Q: What does DFT-PBE give for orthorhombic BaSi (Cmcm, orthorhombic) (+1.5% (001) biaxial strain)?
A: The cell volume per atom is 32.6 Å3/atom.
In the lab, unstrained BaSi (Cmcm) shows a volume of 30.97 Å³/atom (diffraction).

Q: What does DFT-PBE give for rhombohedral Ti4VCN4 (R3m, rhombohedral) (+0.75% (0001) biaxial strain)?
A: The cell volume per atom is 9.6 Å3/atom.

Q: What does DFT-PBE give for CsCl-type CsBr (+2.4% (110) biaxial strain)?
A: The cell volume per atom is 43.6 Å3/atom.

Q: What does DFT-PBEsol give for InGaN2 (Pmmn)?
A: The cell volume per atom is 12.9 Å3/atom.

Task: estimate the PET-OMat-S (machine-learned potential) result for tetragonal CrZrCN (P4/mmm, tetragonal) (remark: not the ground state).
Answer: cell volume per atom 11.2 Å3/atom

Q: What does DFT-PBEsol give for cubic GeSi (Fm-3m, cubic)?
A: The cell volume per atom is 17.4 Å3/atom.

Task: estimate the DFT (r2SCAN) result for AlBSb2 (R3m).
Answer: cell volume per atom 23.8 Å3/atom

Task: estimate the MACE-MPA-0 (machine-learned potential) result for tetragonal RhPd (P4/mmm, tetragonal).
Answer: cell volume per atom 14.7 Å3/atom

Q: What does rigid-ion Morse (force field) give for orthorhombic GeSiO4 (Cmmm, orthorhombic) (uniaxially strained by -0.75% along [100])?
A: The cell volume per atom is 8.8 Å3/atom.

Q: What does PET-MAD-S 1.6 (machine-learned potential) give for Fe4Co (R-3m)?
A: The cell volume per atom is 9.8 Å3/atom.

Q: What does PBE+D3(BJ) give for Sb4S3Te3 (Cm)?
A: The cell volume per atom is 27.7 Å3/atom.

Q: What does optB88-vdW give for monoclinic WMo3SeTe7 (Pm, monoclinic)?
A: The cell volume per atom is 26.8 Å3/atom.